Calculated properties

formula & space group & case & theory & volume [Å³/atom] & lab value \\
\hline
Hf$_{3}$Co$_{6}$B$_{3}$Si$_{2}$Ge & Fmm2 & - & r²SCAN & 11.7 & - \\
TiRu$_{5}$Al$_{4}$ & P4/mmm & under 5 GPa pressure & GGA-PBEsol & 13.1 & - \\
LaSiO & R-3m & - & MACE-MPA-0 (machine-learned potential) & 19.9 & - \\
B2 VRu & - & - & GGA-PBEsol & 13.1 & volume 13.50 Å³/atom (diffraction) \\
Rb$_{2}$KNb$_{3}$O$_{9}$ & P3m1 & under 12 GPa pressure & GGA-PBEsol & 12.3 & - \\
NbCu$_{2}$CoAl$_{2}$ & Pmma & - & r2SCAN+rVV10 & 13.0 & - \\
W$_{2}$VS$_{3}$Se$_{3}$ & Cm & biaxially strained by -3% in the (100) plane & rev-vdW-DF2 & 18.2 & - \\
ScCu$_{3}$P$_{2}$ & P-3m1 & - & r²SCAN & 13.9 & - \\
ScGaNb$_{2}$O$_{8}$ & P-1 & biaxially strained by +1.5% in the (010) plane & CHGNet 0.3.0+D3(BJ) (machine-learned potential) & 11.5 & - \\
FeRh$_{2}$Al & P4/mmm & parallel spin configuration & LDA & 12.7 & - \\
Ni$_{2}$Mo & P6$_{3}$/mmc & - & EAM (force field) & 12.8 & - \\
MgZrCoIn & F-43m & - & r²SCAN & 17.0 & - \\
Ag2O & Imma & - & GGA-PBEsol & 15.9 & Ag2O (Pn-3m): volume 17.50 Å³/atom (diffraction) \\
Cu$_{2}$MgCl$_{4}$ & Aem2 & - & GFN1-xTB (tight binding) & 23.1 & - \\
SnBi2Se2Te2 & I-4m2 & - & PET-OMat-S (machine-learned potential) & 32.3 & - \\
TaP & P-6m2 & - & r²SCAN & 15.8 & - \\
Au & Cmcm & - & SCAN & 17.1 & Au (Fm-3m): volume 16.96 Å³/atom (diffraction) \\
AlBiS & Cmc2$_{1}$ & biaxially strained by -2% in the (001) plane & GGA-PBEsol & 26.0 & - \\
NaS2TaO7 & Cmcm & - & r2SCAN+D3(BJ) & 13.4 & - \\
V$_{2}$PdCuS$_{4}$ & P312 & - & r²SCAN & 15.9 & - \\
ordered Ca$_{3}$Si$_{0.5}$Ge$_{0.5}$O & P4/mmm & - & GGA-PBEsol & 20.3 & - \\
V$_{2}$WN$_{3}$ & P3 & - & r²SCAN & 9.8 & - \\
NbSnPt$_{2}$S$_{8}$ & C2/m & - & r2SCAN+rVV10 & 20.3 & - \\
In$_{4}$Ga$_{3}$P$_{3}$As$_{4}$ & R3m & under 6 GPa pressure & PET-OMat-S (machine-learned potential) & 23.6 & - \\
Hf3Zr2In3 & Immm & - & GGA-PBEsol & 21.3 & - \\
tantala (Ta$_{2}$O$_{5}$) & C2/m & - & PET-OMat-S (machine-learned potential) & 18.6 & Ta2O5 (Pmmm): volume 12.73 Å³/atom (diffraction) \\
Hf3W & Immm & - & r²SCAN & 20.5 & - \\
C$_{8}$H$_{6}$S$_{2}$ & P2$_{1}$/c & - & PET-OMat-S+D3(BJ) (machine-learned potential) & 11.6 & volume 11.96 Å³/atom (173 K, diffraction) \\
ZrAuGa & P6$_{3}$/mmc & - & HISS+SOC & 18.0 & - \\
YAgSi & P6$_{3}$/mmc & - & r²SCAN & 20.7 & - \\
Nb3Ru & Pm-3n & +1% uniaxial strain along [111] & r²SCAN & 17.0 & - \\
FeMn$_{3}$Ni$_{3}$ & P1 & - & GGA-PBEsol & 10.6 & - \\